[PBE] PbGa2O4 (#40): theoretical max. energy gap near E_F = 3.508 eV, theoretical highest occupied to lowest unoccupied eigenvalue gap = 3.508 eV
[rSCAN] NaTl-type LiCd (#227), (111) facet, 11.5 Å thin film: work function φ = 3.90 eV
[PBE] GeSi2 (#2), neutral germanium-on-silicon antisite (Ge_{Si}) (site 4 of 4), 24 atoms per supercell: mean outward displacement of first-shell atoms from the defect site = 0.037 Å, maximum host-atom displacement = 0.043 Å
[HSEsol] InGaSSe (P-6m2): theoretical max. energy gap near E_F = 1.178 eV, theoretical highest occupied to lowest unoccupied eigenvalue gap = 1.178 eV
[PBE] PbSb2O6-type SrSb2O6 (P-31m), neutral Li interstitial, 27-atom cell: theoretical max. energy gap near E_F = 2.962 eV, theoretical highest occupied to lowest unoccupied eigenvalue gap = 0.000 eV; vs measured: undoped SrSb2O6 (P-31m): band gap 5.0 eV (powder, optical)
[r2SCAN] ordered InP0.2As0.8 (#8), tellurium at the arsenic position (Te_{As}) (site 1 of 4), 1 out of 12 (remark: doubtful: it includes the strain energy of another functional's geometry): substitutional energy = 0.51 eV
[PBEsol] MnFe5 (P2/m), (100) surface, 7.2 Å film (remark: doubtful): average nearest-neighbor distance ⟨d_NN⟩ = 2.305 Å, slab thickness between the outermost nuclei = 6.132 Å, shortest interatomic distance = 2.179 Å
[r2SCAN] Ag5CuSn2 (#25), neutral silver vacancy (V_{Ag}) (site 1 of 3), 32 atoms per supercell: density of states N(E) averaged over approximately E_F ± 0.4 eV = 0.268 states/eV per atom
[PBEsol] AlNbTe4, sheet: density of states N(E) averaged over approximately E_F ± 0.4 eV = 0.427 states/eV per atom
[PBE] YInSiGeO7 (#1): calculated density = 4.705 g cm⁻³, average nearest-neighbor distance ⟨d_NN⟩ = 1.788 Å, lattice parameter a = 4.865 Å, b-axis length = 5.620 Å, c-axis length = 5.688 Å, mean Si–neighbor distance (4 nearest neighbors) = 1.654 Å
[PBEsol] ScGa2Al3N6 (C2/m): V/N = 9.2 Å³/atom
[PBEsol] TiPtSi2 (#31), (100) facet, 4.0 Å thin film: surface energy per unit area = 1.36 J/m2
[HSE06@PBE] BeZnSe2 (#122), (110) facet, 7.8 Å thin film: electron affinity χ = 2.93 eV
[PBEsol] Al2O3 (#160), (11-20) facet, 6.0 Å thin film: IP = 6.72 eV
[PBE] B27 TiSi: lattice parameter a = 6.531 Å, b-axis length = 3.650 Å, c-axis length = 5.008 Å; vs measured: a = 6.55, b = 3.64, c = 4.99 Å (published cell of synthetic TiSi, on the paper's own axes)
[PET-OMAD-S (machine-learned potential)] PtPdSi2 (#26): polycrystalline shear modulus in the Voigt-Reuss-Hill approximation = 59.79 GPa, Young's modulus (Voigt–Reuss–Hill average) = 160.6 GPa
[PBE+D3(BJ)] rh-In2O3: V/N = 13.2 Å³/atom; vs measured: volume 12.61 Å³/atom (diffraction)
[PBE+D3(BJ)] 4H-SnS2, 2D sheet, layer count 3: electron affinity χ = 5.33 eV; vs measured: SnS2 (P-3m1): electron affinity 4.16 eV (single crystal, 300 K, slight surface contamination, possible band bending, XPS and IPES)
[PBEsol] H2MnO2, sheet: magnetic moment per atom = 1.00 μB/atom
[PBE+D3(BJ)] Ti3Se4Te2 (#164), antimony at the tellurium position (Sb_{Te}), 1 out of 8: lattice parameter a = 3.525 Å, c-axis length = 18.24 Å, mean dopant-site bond length (CN = 3) = 2.808 Å, atomic volume change ΔΩ/Ω_0 = -0.722 %
[PBEsol] CaAgGaSb2 (#156), (11-20) facet, 4.5 Å thin film: theoretical E_gap = 1.08 eV
[optB86b-vdW+U] ordered ZnS0.6Se0.4 (#160), (11-20) facet, 7.6 Å thin film (remark: doubtful: it includes the strain energy of another functional's geometry): surface energy per unit area = 0.58 J/m2
[PBE] SiGe3O8 (P3m1): V/N = 20.7 Å³/atom
[PBE] MgGeTi2O6 (#146): CBM effective mass = 2.50 mₑ
[PBEsol] B3 MgO: lattice parameter a = 4.580 Å, calculated density = 2.786 g cm⁻³, average nearest-neighbor distance ⟨d_NN⟩ = 1.983 Å, mean Mg–neighbor distance (4 nearest neighbors) = 1.983 Å; vs measured: MgO (magnesia, Fm-3m): density 3.58 g/cm³
[HSE06@PBE] InGa2N3 (#156): theoretical max. energy gap near E_F = 1.609 eV, theoretical highest occupied to lowest unoccupied eigenvalue gap = 1.609 eV
[r2SCAN] LuCu5 (F-43m), Zn substituting for Cu (16-fold site), 1 in 20: substitutional energy = -0.35 eV
[HSE06@PBE] MgZnSSe (#156), (11-20) facet, 6.1 Å thin film: theoretical direct gap E_g,dir = 3.616 eV
[PBE] HfO2 (#12), (100) facet, 18.9 Å thin film: surface energy per unit area = 1.58 J/m2
[r2SCAN] Cu2InAlO4 (#164): lattice parameter a = 3.067 Å, c-axis length = 11.54 Å, calculated density = 5.880 g cm⁻³, average nearest-neighbor distance ⟨d_NN⟩ = 1.897 Å, shortest interatomic distance = 1.841 Å
[MACE-MPA-0 (machine-learned potential)] TiGe2O6 (#5): V/N = 16.3 Å³/atom
[PBE] ZrPdSn (F-43m), (110) surface, 4.5 Å film: electron affinity χ = 3.84 eV